Simulation summary

1. ZrCu2Ge (Fm-3m, No. 225): PET-OMAD-S (machine-learned potential) E_f -0.18 eV/atom
2. Zr4RhCu (Cmmm), on the lattice of Ti4RhCu: PBEsol lowest zone-center optical phonon frequency (negative if imaginary) 69.79 cm^-1
3. CuCdI3 (C2/m, No. 12): SevenNet-0+D3(BJ) (machine-learned potential) E_f -0.65 eV/atom
4. ordered K0.25Rb0.75SrBi (I4mm, No. 107), +2.4% biaxial strain parallel to (001): PBEsol (remark: without LO-TO splitting) highest-frequency Γ mode without LO–TO splitting 140 cm^-1
5. Sr6HfO8 (Fm-3m, No. 225): PBEsol lowest zone-center optical phonon frequency (negative if imaginary) 69.06 cm^-1, mean high-frequency relative permittivity 3.663, average lattice thermal conductivity at 300 K 4.615 W m-1 K-1, κl,avg (300 K, no isotope scattering) 4.625 W m-1 K-1, mean long-wavelength refractive index 1.914, Δn (ne − no) 0.000
6. ordered LiMg0.5Cd0.5P (P-4m2, No. 115): LDA (remark: doubtful: it includes the strain energy of another functional's geometry) E_f -0.64 eV/atom
7. C54 RuAl2, (100) biaxial strain, ε∥ = +1%, ε⊥ = 0: PBEsol lowest zone-center optical phonon frequency (negative if imaginary) 130.3 cm^-1
8. ordered Al0.25In0.75N (P-43m, No. 215): PET-OMAD-S (machine-learned potential) mean atomic volume 14.1 Å³ per atom
9. MgScGa (P63/mmc, No. 194): LDA density of electronic states g(E) within roughly 0.2 eV on either side of the Fermi level 0.257 states/eV per atom
10. W2OF8 (C2/m, No. 12), +2.4% biaxial strain parallel to (001): LDA density of electronic states g(E) within roughly 0.4 eV on either side of the Fermi level 0.492 states/eV per atom, strain energy per atom 1.912 meV per atom, half-trace of the in-plane stress tensor (compression negative) 0.850 GPa
11. SnPb5C4Ge2 (P1, No. 1): PBEsol bulk modulus B0 71 GPa
12. ordered Sc2Te2.5S0.5 (P-1, No. 2): r2SCAN mean interatomic distance between tellurium and its 4 nearest neighbouring atoms 2.920 Å
13. Cu2HgSnSe2Te2 (Fmm2, No. 42), ε_[010] = -1%, uniaxial: v2-sregTM theoretical energy band gap 0.00 eV
14. vacancy-ordered double perovskite Cs2HfI6: HSE06 calculated density 4.727 g cm⁻³, average nearest-neighbor distance 3.153 Å, lattice parameter a 11.92 Å, first-shell ⟨d⟩ at the I site 2.849 Å [experiment: a = 11.609 Å (crystal structure determination)]
15. AgCuSb (F-43m, No. 216): PET-OMat-S (machine-learned potential) lowest zone-center optical phonon frequency (negative if imaginary) 102.7 cm^-1
16. ordered Hf0.75Zr0.25O2 (C2/m, No. 12): HSE06+BSE exciton binding energy (lowest direct state) 0.565 eV, BSE refractive index at 589 nm 2.110
17. MgTiRuIr (F-43m): OFR2 E_f -0.57 eV/atom
18. InGaAl2N4 (P-42m), -1% biaxial strain in the (001) plane: HSE06 theoretical energy band gap 3.16 eV
19. CrB-type TaB: r2SCAN longest B bond length in the first coordination shell 1.890 Å
20. Cd2HfSnO6 (R3, No. 146), -3% biaxial strain parallel to (0001): MACE-MPA-0 (machine-learned potential) strain energy per atom 22.70 meV per atom, half-trace of the in-plane stress tensor (compression negative) -9.391 GPa
21. rock salt ZnO (Fm-3m, No. 225), -0.75% biaxial strain parallel to (110): TASK theoretical min. direct gap 3.888 eV [experiment: unstrained ZnO (P63mc): band gap = 3.3 eV (298 K)]
22. YTlGeI6 (P312, No. 149): HSE06 theoretical energy band gap 3.45 eV
23. HfTaN (P4/nmm, No. 129): HSE06 density of electronic states g(E) within roughly 0.4 eV on either side of the Fermi level 0.334 states/eV per atom
24. TiAl3N4 (Pm-3m, No. 221): PET-OMAD-S (machine-learned potential) E_f -1.40 eV/atom